Computed values

formula & space group & system & theory & remark & result & observed \\
\hline
double perovskite Ca$_2$LaNbO$_6$ & - & +1% uniaxial strain parallel to [001] & r²SCAN & - & longest Nb bond length in the first coordination shell 2.022 Å; mean transverse strain ε$_{trans}$ -0.342 % & - \\
In$_2$AgAu$_3$Sn$_3$ & P3m1 & - & PET-OMat-S (machine-learned potential) & - & lowest Γ-point phonon frequency excluding acoustic modes (imaginary reported as negative) 20.42 cm⁻¹ & - \\
CdZn$_2$O$_3$ & P3m1 & - & r²SCAN & - & calculated VBM–CBM gap 0.5 eV & - \\
Nb$_5$MoCu$_4$ & P4/mmm & - & SevenNet-l3i5 (machine-learned potential) & - & average volume per atom 16 Å³ per atom & - \\
B$_7$N$_4$P$_3$ & I$\bar{4}$m2 & - & PBEsol & doubtful & directionally averaged hole effective mass (harmonic mean) 0.312 m_0 & - \\
MoPd$_2$ & Cmcm & - & LDA & - & calculated VBM–CBM gap 0.0 eV & - \\
TlGeTe$_3$ & P$\bar{3}$1m & - & r2SCAN+rVV10 & - & ΔE$_f$ -0.1 eV/atom & - \\
Tl$_2$Ga$_2$S$_3$Se & R3m & - & LDA & doubtful: it includes the strain energy of another functional's geometry & ΔE$_f$ -0.4 eV/atom & - \\
MgGeO$_3$ & P2$_1$/m & -3% uniaxial strain parallel to [010] & HSE06+D3 & - & conduction-band effective mass 0.39 m_0 & - \\
TiMoAl$_6$ & C2/m & - & PET-OMat-S (machine-learned potential) & - & ΔE$_f$ -0.4 eV/atom & - \\
Ge$_6$Se$_5$Te & C2/m & (010) in-plane biaxial strain of -2% & PBEsol & - & elastic strain energy 7.968 meV/atom; average in-plane stress (tensile positive) -2.987 GPa & - \\
C$_{10}$H$_8$N$_2$ & P2$_1$/c & - & HSE06+D3 & - & average volume per atom 11 Å³ per atom & volume = 10.67 Å³/atom (100 K, diffraction) \\
ScAl$_3$BN$_5$ & R3m & - & r²SCAN & - & directionally averaged hole effective mass (harmonic mean) 0.678 m_0 & - \\
RuAl$_2$ & Fm$\bar{3}$m & cell parameters taken from PtAl$_2$ & HSE06 & - & calculated VBM–CBM gap 0.0 eV & unstrained RuAl2 (Fddd): band gap = 0.3 eV (polycrystal, 95% dense, Arrhenius fit of resistivity above 500 K) \\
W4Se5S3 & Cm & - & r2SCAN+D3(BJ) & - & directionally averaged hole effective mass (harmonic mean) 0.765 m_0 & - \\
Mn$_3$Fe$_2$Ni$_2$ & R3m & - & r2SCAN+rVV10 & - & DOS within ~0.2 eV of E$_F$ 1.485 states/eV per atom & - \\
UNi$_5$Al$_2$ & I4/mmm & - & r²SCAN & - & DOS within ~0.2 eV of E$_F$ 0.604 states/eV per atom; spin polarisation near the Fermi level 54.68 %; maximum spin magnetic moment on a single atom 1.834 μB & - \\
Li5PS4Cl2 & Amm2 & -3% uniaxial strain along [010] & PET-OMAD-S (machine-learned potential) & - & average volume per atom 18 Å³ per atom & - \\
Li$_2$BeSnSe$_4$ & I$\bar{4}$ & P = 0.5 GPa & SG4 & - & directionally averaged hole effective mass (harmonic mean) 0.510 m_0 & - \\
CaPbTe$_2$ & P4/mmm & - & optB88-vdW & - & bulk modulus B$_0$ 38 GPa & - \\
MoReS$_4$ & - & freestanding sheet & r²SCAN & - & DOS within ~0.2 eV of E$_F$ 0.559 states/eV per atom & - \\
Sr$_2$Fe$_2$BiSbN & Cm & - & PET-OMat-S (machine-learned potential) & - & ΔE$_f$ -0.5 eV/atom & - \\
Fe$_2$Pt$_2$PdNi$_2$ & C2/m & - & PBEsol & - & d$_{min}$(Pd–first shell) 2.603 Å; longest Pd bond length in the first coordination shell 2.674 Å & - \\
Pb$_2$Hg$_2$SSe$_3$ & R3m & - & PBEsol & doubtful: the gap is so narrow that the bands may be crossed or inverted & calculated min. direct gap 0.373 eV & - \\
HfSi$_5$N$_8$ & I$\bar{4}$ & (001) in-plane biaxial strain of +1% & PBEsol & - & elastic strain energy 1.620 meV/atom; average in-plane stress (tensile positive) 2.694 GPa & - \\
V2MoO8 & Cmm2 & +2% biaxial strain in the (010) plane, other dimensions held & PET-OMAD-S (machine-learned potential) & - & elastic strain energy 6.262 meV/atom; average in-plane stress (tensile positive) 3.723 GPa & - \\
TiNbMo$_{14}$ & Cmmm & +1.5% uniaxial strain parallel to [001] & r²SCAN & - & DOS within ~0.4 eV of E$_F$ 0.555 states/eV per atom; σ$_{uniaxial}$ (tensile > 0) 4.026 GPa & - \\
CsCdCoH6 & P312 & at 3 GPa & HSE06 & - & average volume per atom 13 Å³ per atom & - \\
HfZr2Ru4Ge4 & Immm & - & r²SCAN & - & average volume per atom 16 Å³ per atom & - \\
AuNiS2 & C2/c & - & PBEsol & - & mean distance between the nickel site and the 6 closest atoms 2.271 Å & - \\
La$_2$Ni$_4$GaAl$_3$ & P$\bar{4}$m2 & - & PBEsol & - & D$_{calc}$ 6.436 g/cm3; mean nearest-neighbour distance 2.558 Å; cell parameter a 4.239 Å; c lattice constant 9.522 Å; first-shell ⟨d⟩ at the Ni site 2.422 Å & - \\
Ca$_2$TiO$_4$ & P4$_1$22 & +0.5% uniaxial strain parallel to [001] & PBEsol & - & conduction-band effective mass 1.32 m_0 & - \\